Calculated properties

[PBEsol] Mg2VO4 [Fd-3m], Sb_Mg center, substituted fraction x = 1/8: a-axis length = 8.459 angstrom, doped-site bond distance d_avg, averaged over the 6 nearest neighbours = 2.217 angstrom, change in average atomic volume = 4.820 %
[r2SCAN] LaPdCuZn [R3m], In_Zn center, substituted fraction x = 1/8: a-axis length = 4.393 angstrom, c-axis length = 14.59 angstrom, doped-site bond distance d_avg, averaged over the 6 nearest neighbours = 2.685 angstrom, change in average atomic volume = 1.376 %
[r2SCAN] LaPdNi3B [P6/mmm]: a-axis length = 5.162 angstrom, c-axis length = 7.162 angstrom
[r2SCAN] NaCl-type lutetium monosulfide: a-axis length = 5.360 angstrom, theoretical density = 8.928 g cm⁻³, average nearest-neighbour interatomic distance = 2.680 angstrom, S–neighbour distance averaged over the 6 closest atoms = 2.680 angstrom; vs experimental value: a = 5.32 Å (diffraction)
[PBEsol] MnPt2Ni5 [Pmmm]: a-axis length = 3.608 angstrom, unit-cell parameter b = 3.629 angstrom, c-axis length = 7.253 angstrom
[r2SCAN] δ′-niobium nitride, As_Nb center, substituted fraction x = 1/24: a-axis length = 2.976 angstrom, c-axis length = 5.589 angstrom, doped-site bond distance d_avg, averaged over the 6 nearest neighbours = 2.334 angstrom, change in average atomic volume = 0.635 %
[r2SCAN] Ti4GaC2Se [P-6m2]: a-axis length = 3.167 angstrom, c-axis length = 12.48 angstrom, theoretical density = 5.578 g cm⁻³, average nearest-neighbour interatomic distance = 2.284 angstrom, smallest interatomic separation = 2.134 angstrom
[r2SCAN+D3(BJ)] ZnP2O4H4 [Pmma]: a-axis length = 6.387 angstrom, unit-cell parameter b = 5.355 angstrom, c-axis length = 7.230 angstrom
[r2SCAN+D3(BJ)] Zr4Se3Te5 [Pm]: a-axis length = 6.574 angstrom, unit-cell parameter b = 3.909 angstrom, c-axis length = 13.54 angstrom, theoretical density = 5.915 g cm⁻³, average nearest-neighbour interatomic distance = 2.773 angstrom, β angle of the conventional unit cell = 90.19 degrees
[r2SCAN] Ba2Au3Sn4Bi [P-4m2]: a-axis length = 5.004 angstrom, c-axis length = 11.24 angstrom
[r2SCAN] Mg5Y [R32]: a-axis length = 5.597 angstrom, c-axis length = 16.52 angstrom
[r2SCAN] NbNi [Pmma]: a-axis length = 4.366 angstrom, unit-cell parameter b = 2.698 angstrom, c-axis length = 4.765 angstrom, theoretical density = 8.967 g cm⁻³, average nearest-neighbour interatomic distance = 2.619 angstrom, Ni–neighbour distance averaged over the 12 closest atoms = 2.696 angstrom
[HSE06] stannite CuZn2InS4 [I-42m], Cd substituting for Zn, 10% Cd: a-axis length = 5.510 angstrom, c-axis length = 11.06 angstrom, doped-site bond distance d_avg, averaged over the 4 nearest neighbours = 2.522 angstrom, change in average atomic volume = 1.245 %
[r2SCAN] YOs2Si2 [I4/mmm]: a-axis length = 4.168 angstrom, c-axis length = 9.607 angstrom, theoretical density = 10.46 g cm⁻³, average nearest-neighbour interatomic distance = 2.541 angstrom, smallest interatomic separation = 2.382 angstrom; vs experimental value: a = 4.135 Å (diffraction)
[r2SCAN] In5AlP4As2 [Pm], Ge_P center (site 3 of 4), substituted fraction x = 1/16: a-axis length = 5.940 angstrom, unit-cell parameter b = 4.166 angstrom, c-axis length = 12.49 angstrom, doped-site bond distance d_avg, averaged over the 4 nearest neighbours = 2.578 angstrom, change in average atomic volume = 0.475 %
[HSE06] strontium dialuminate [C2/c], As_Al center (site 1 of 2), substituted fraction x = 1/16: a-axis length = 12.99 angstrom, unit-cell parameter b = 9.119 angstrom, c-axis length = 5.562 angstrom, doped-site bond distance d_avg, averaged over the 4 nearest neighbours = 2.001 angstrom, change in average atomic volume = 0.655 %
[r2SCAN] ZnGa2SnN4 [I-4]: a-axis length = 4.638 angstrom, c-axis length = 9.192 angstrom
[r2SCAN] PdNi3Au3In3 [P3m1]: a-axis length = 4.324 angstrom, c-axis length = 10.67 angstrom
[r2SCAN] Y4Sb3Bi [Pm-3m], Se_Bi center, substituted fraction x = 1/4: a-axis length = 6.204 angstrom, doped-site bond distance d_avg, averaged over the 6 nearest neighbours = 3.051 angstrom, change in average atomic volume = -1.660 %
[r2SCAN] Pb3Sn3S2Se4 [P-3m1]: a-axis length = 4.265 angstrom, c-axis length = 20.93 angstrom
[PBEsol] titanium dioxide-II: a-axis length = 4.538 angstrom, unit-cell parameter b = 5.495 angstrom, c-axis length = 4.879 angstrom; vs experimental value: a = 4.531, b = 5.501, c = 4.906 Å (powder, on the paper's own axes)
[r2SCAN+D3(BJ)] TaSnSSe3 [P3m1]: a-axis length = 3.632 angstrom, c-axis length = 12.30 angstrom
[r2SCAN] Ag6Al [R-3]: a-axis length = 7.631 angstrom, c-axis length = 7.058 angstrom
[r2SCAN] Hf5C4N [C2/m]: a-axis length = 10.83 angstrom, unit-cell parameter b = 3.268 angstrom, c-axis length = 8.000 angstrom